Compound	Symmetry	System	Method	Remark	Result	observed
trigonal ScMgIn	No. 156	compare: mixture	RPBE against the same mixture	-	RPBE formation energy with respect to the mixture of competing phases 38 meV/atom	-
orthorhombic rubidium lead fluoride	No. 62	-	DFT (PBE)	-	volume per atom 21.8 Å³ per atom	-
hexagonal LaHfSbO6	No. 182	-	r2SCAN meta-GGA	-	formation energy -2.94 eV/atom	-
tetragonal diniobium nitride	No. 141	-	r2SCAN meta-GGA	-	bulk modulus K 250 GPa	-
Ti2SnB	R-3m	-	the RPA on formation and cohesion (on PBEsol's orbitals)	from hcp Ti and white Sn	formation energy E_f at the RPA level -0.58 eV/atom	-
hexagonal Y2FeCo3	No. 194	-	DFT (PBE)	-	formation energy -0.15 eV/atom	-
tetragonal PuNb2Si2Sb2	No. 139	-	DFT (PBE)	-	magnetization M 0.83 μB/atom	-
IrBS3	R-3	-	r2SCAN meta-GGA	-	mass density 5.97 g/cm^3; cohesive energy per atom 4.89 eV/atom	-
hexagonal InVMoO7	No. 173	-	r2SCAN meta-GGA	-	formation energy -2.18 eV/atom	-
tetragonal KInGeTe4	No. 82	-	r2SCAN meta-GGA	-	magnetization M 0.00 μB/atom	-
orthorhombic SrCuO2	-	-	r2SCAN meta-GGA	-	maximum magnetic moment on an individual atom 0.50 μ_B; energy gain of the FM state over the most stable alternative spin configuration -87 meV per magnetic atom	-
tetragonal Lu12Ni2Tl3	No. 139	-	r2SCAN meta-GGA	-	magnetization M 0.00 μB/atom	-
orthorhombic calcium silicon nitride	No. 33	-	r2SCAN meta-GGA	-	bulk modulus K 142 GPa	-
Sr7Fe2O11	I4/mmm	-	r2SCAN meta-GGA	-	volume per atom 14.4 Å³ per atom	-
hexagonal VWN2	No. 194	no spin	r2SCAN meta-GGA	-	formation energy -0.84 eV/atom	-
tetragonal Sr2FeTaO6	No. 123	-	r2SCAN+U	-	volume per atom 13.1 Å³ per atom	Sr2FeTaO6 (P21/c): volume = 12.57 Å³/atom (diffraction)
cubic CsKSnI	No. 216	-	r2SCAN+rVV10	-	calculated bandgap 1.43 eV	-
tetragonal BaRuPdSb2	No. 129	-	r2SCAN meta-GGA	-	mass density 7.94 g/cm^3; cohesive energy per atom 4.17 eV/atom; Fermi-level density of states 0.505 per eV per atom	-
tetragonal BaPtGe3	No. 107	-	the RPA on formation and cohesion (on PBEsol's orbitals)	-	formation energy E_f at the RPA level -0.65 eV/atom	-
hexagonal Sc2PtC	No. 194	-	HSE06 hybrid DFT	-	calculated direct band gap 0.40 eV	-
rhombohedral Li7Rh6In3	No. 166	-	r2SCAN meta-GGA	-	mass density 7.31 g/cm^3; cohesive energy per atom 3.49 eV/atom; Fermi-level density of states 0.38 per eV per atom	-
rosiaite-type manganese antimonate	-	-	HSE06 hybrid DFT	-	calculated bandgap 2.64 eV	MnSb2O6 (P321): band gap = 1.78 eV (nanostructure, photoacoustic spectroscopy)
orthorhombic RbXeF5	No. 63	-	r2SCAN meta-GGA	-	mass density 3.79 g/cm^3; signed distance to the hull of all other phases (positive above) -57 meV/atom; cohesive energy per atom 2.10 eV/atom	-
rhombohedral Ta2W2O11	No. 166	-	DFT (PBE)	-	mass density 6.01 g/cm^3; signed distance to the hull of all other phases (positive above) -5 meV/atom; cohesive energy per atom 6.98 eV/atom	-
hexagonal Ba2CaAl3Si3	No. 193	-	r2SCAN meta-GGA	-	formation energy -0.43 eV/atom	-
monoclinic Sr2LuSbO6	No. 12	-	r2SCAN meta-GGA	-	formation energy -2.95 eV/atom	-
hexagonal Tc2NiBe3	No. 194	-	r2SCAN meta-GGA	-	mass density 7.75 g/cm^3; signed distance to the hull of all other phases (positive above) -13 meV/atom; cohesive energy per atom 5.16 eV/atom; Fermi-level density of states 0.56 per eV per atom	-
monoclinic ThTi2N4	No. 15	-	r2SCAN meta-GGA	-	volume per atom 13.0 Å³ per atom	-
cubic TlZn2InF6	No. 225	-	PBE0	-	calculated bandgap 4.58 eV	-
KN3	C2/m	-	r2SCAN meta-GGA	without LO-TO splitting	maximum zone-center phonon frequency (no LO-TO splitting) 2147 cm-1	KN3 (I4/mcm): highest zone-centre phonon = 2030 cm⁻¹ (powder, IR spectroscopy)
tetragonal KNi2P2	No. 139	-	r2SCAN meta-GGA	-	magnetization M 0.00 μB/atom	-
TlCu4Br5	I-4	-	r2SCAN+rVV10	-	magnetization M 0.00 μB/atom	-